Simulation summary

crystal; symmetry; system; functional; remark; result; measured
WRe3S6Te2; P3m1; -; HSE06 hybrid DFT; doubtful: the run may have ended in a false, metastable or unconverged electronic or spin state; largest spin moment on one atom 0.145 μB; -
CdSiS3; R-3; -; optPBE-vdW; -; lowest optical phonon at the zone centre (negative if imaginary) 45.40 cm⁻¹; -
Ti2Nb4NiRu5; I4/mmm; -; r2SCAN meta-GGA; -; volume 15.1 Å³/atom; -
As2Se3; C2/m; uniaxially strained by +3% along [100]; vdW-DF3-opt2; -; calculated band gap 0.59 eV; unstrained As2Se3 (amorphous): optical gap = 1.76 eV (298 K, Tauc gap)
MnRuAs4; P2/m; -; DFT (PBEsol); without LO-TO splitting; top optical phonon 334 cm-1; -
SrO; P42/mnm; -; r2SCAN meta-GGA; without LO-TO splitting; top optical phonon 439 cm-1; SrO (Fm-3m): highest zone-centre phonon = 227 cm⁻¹ (infrared dielectric response)
Pt2S3Te; P3m1; +1.5% (0001) biaxial strain; BEEF-vdW; doubtful: it relaxed to a cell whose proportions differ from the given one's by over 8%; volume 22.3 Å³/atom; -
RhAl3; Cmcm; -; r2SCAN meta-GGA; -; density of states within about 0.2 eV of the Fermi level 0.341 states/eV per atom; -